crystal; symmetry; case; theory; remark; highest-frequency Γ mode without LO–TO splitting [cm-1]; measured
La2Rh4NiPdB2; I4/mmm, tetragonal; -; HSE06 hybrid DFT; without LO-TO splitting; 582; -
CsMg4PAs2; P4/mmm, tetragonal; biaxially strained by -2% in the (100) plane; vdW-DF3-opt1; without LO-TO splitting; 325; -
BaNiBr6; R-3m, rhombohedral; -; PET-MAD-S 1.6 (machine-learned potential); without LO-TO splitting; 265; -
Sc2O3; Pbcn, orthorhombic; -; r2SCAN meta-GGA; without LO-TO splitting; 645; Sc2O3 (Ia-3): highest zone-centre phonon = 669 cm⁻¹ (powder, Raman)
Cd7Sn; Fm-3m, cubic; -; DFT (PBEsol); without LO-TO splitting; 135; -
Mg3ZrSc2Pd6; Immm, orthorhombic; -; DFT (PBEsol); without LO-TO splitting; 277; -
orthorhombic SrZrO3; Pnma, orthorhombic; sheared by +2.25% between the [010] and [100] axes; DFT (PBEsol); without LO-TO splitting; 776; -
Sr6SiO8; Fm-3m; -; r2SCAN meta-GGA; without LO-TO splitting; 536; -
Sr2TeI2; P-3m1, trigonal; biaxially strained by -1% in the (0001) plane; r2SCAN+D3(BJ); without LO-TO splitting; 157; -
Cu3Sn; P6_3/mmc, hexagonal; ε_biax = +2% in the (0001) plane, all other strains zero; PET-OMAD-S (machine-learned potential); without LO-TO splitting; 204; -
C-type Y2O3; -; -; r2SCAN meta-GGA; without LO-TO splitting; 592; highest zone-centre phonon = 592 cm⁻¹ (powder, Raman)
Ni3Sb; Pm-3m; -; r2SCAN meta-GGA; without LO-TO splitting; 251; -
SrMn2Sb2; P-3m1, trigonal; ε_biax = +2% in the (0001) plane, all other strains zero; SevenNet-l3i5 (machine-learned potential); "not the ground state; without LO-TO splitting"; 121; -
SnHfO3; R3m, rhombohedral; -; DFT (PBEsol); without LO-TO splitting; 595; -
Ba2InPO6; Fm-3m, cubic; constrained to the Ba2InSbO6 lattice; r2SCAN meta-GGA; without LO-TO splitting; 589; -
YGa6AlN8; P-42m, tetragonal; -; r2SCAN meta-GGA; without LO-TO splitting; 745; -
Ba2MgAl2As4; C2/m; -; r2SCAN meta-GGA; without LO-TO splitting; 388; -
CsLiHgF6; P312, trigonal; -; DFT-LDA; without LO-TO splitting; 448; -
InGaAl3As5; R3m, rhombohedral; -; DFT (PBEsol); without LO-TO splitting; 374; -
VFeCoGe; F-43m; -; DFT (PBEsol); without LO-TO splitting; 248; -
V2NiSi; P4/mmm; -; SevenNet-l3i5 (machine-learned potential); without LO-TO splitting; 342; -
Ti2Hf3WC3; P3m1, trigonal; -; PET-OMAD-S (machine-learned potential); without LO-TO splitting; 630; -
HfTiMoCu; P4mm; on the lattice of HfTiMoPd; PET-OMat-S (machine-learned potential); without LO-TO splitting; 254; -
wurtzite SiGe; P63mc; +3.6% shear strain between [11-20] and [0001]; DFT (PBEsol); without LO-TO splitting; 405; Si0.5Ge0.5 (diamond-type random alloy, Fd-3m): highest zone-centre phonon = 490 cm⁻¹ (film, 300 K, Raman scattering)
Ag2InGaTe4; I-4; -; DFT (PBEsol); without LO-TO splitting; 194; -
AgGaSe2O8; C2/m, monoclinic; ε_biax = -3% in the (001) plane, all other strains zero; r2SCAN meta-GGA; without LO-TO splitting; 974; -
Cd4SSe3; R3m, rhombohedral; -; r2SCAN meta-GGA; without LO-TO splitting; 274; -
BaBiPO6; P312, trigonal; -; MACE-MPA-0 (machine-learned potential); without LO-TO splitting; 642; -
BaAgP; P-6m2, hexagonal; -; PET-OMAD-S (machine-learned potential); without LO-TO splitting; 222; -
MgLu3N; Pm-3m, cubic; -; DFT-LDA; without LO-TO splitting; 390; -
Al3BN2P2; P-4m2, tetragonal; biaxially strained by +1.6% in the (001) plane; optB88-vdW; without LO-TO splitting; 689; -
CdIn2SnO6; R3; -1.5% uniaxial strain along [1-100]; r2SCAN meta-GGA; without LO-TO splitting; 627; -